DFT results

With GGA-PBEsol, we obtain for the Zr₂CoGa (100) surface in #11 (10.2 Å film) a vacuum work function of 3.75 eV.
Calculations on a 2D sheet of HfSnSSe₃ in #6 (1 layer) with r²SCAN+D3(BJ) yield an IP of 6.24 eV.
Calculations on Ga₃AlSb₄ in #38 with GGA-PBEsol yield a computed energy gap between occupied and unoccupied states of 0.162 eV.
Calculations on the neutral oxygen self-interstitial in NiCO₅ in #1 (35-atom cell) with HSE yield a highest spin magnetic moment among all atomic sites of 1.638 μ_B.
Calculations on Zn₃Al₂Zr₃N₈ in #8 with r²SCAN yield a computed largest eigenvalue gap in the neighborhood of the Fermi level of 2.059 eV and a computed energy gap between occupied and unoccupied states of 2.059 eV.
With r²SCAN, we obtain for a neutral germanium-site vacancy (6-fold site) in TiNbGe in #189 (27-atom cell, from the pure elements) an E_f of 2.32 eV.
With HSE, we obtain for NdAlSi₂ in #164 a mean atomic volume of 20.5 Å^3/atom.
Calculations on LaPtPdIn in #160 with HSE yield a computed E_gap of 0.00 eV.
With HSE, we obtain for the (001) surface of ScIrGa in Pnma (7.5 Å film) a vacuum work function of 3.45 eV.
With HSE, we obtain for antimony at the tin position in Pb₃SnS₄ in #6 (1 in 4) (remark: doubtful: it includes the strain energy of another functional's geometry) a substitution energy E_sub of 1.23 eV.
Calculations on Ta substituting for Cu in delafossite ScCuO2 in R-3m (1 in 7) with B1WC yield a computed largest eigenvalue gap in the neighborhood of the Fermi level of 1.512 eV, a computed energy gap between occupied and unoccupied states of 1.512 eV, a net μ_spin per cell of 2 μ_B and a highest spin magnetic moment among all atomic sites of 1.003 μ_B. Experiment gives undoped ScCuO2 (3-layer polytype, R-3m) an optical gap of 3.88 eV (powder, UV-vis absorption spectra).
With PET-OMAD-S (machine-learned potential), we obtain for Rh₄Pt₅ in #139 a Hill-averaged shear modulus GH of 117.0 GPa, a Hill-averaged Young's modulus of 306.8 GPa, an elastic tensor component C11 of 442.2 GPa, an elastic tensor component C12 of 162.5 GPa, an elastic tensor component C13 of 208.9 GPa and an elastic tensor component C33 of 391.8 GPa.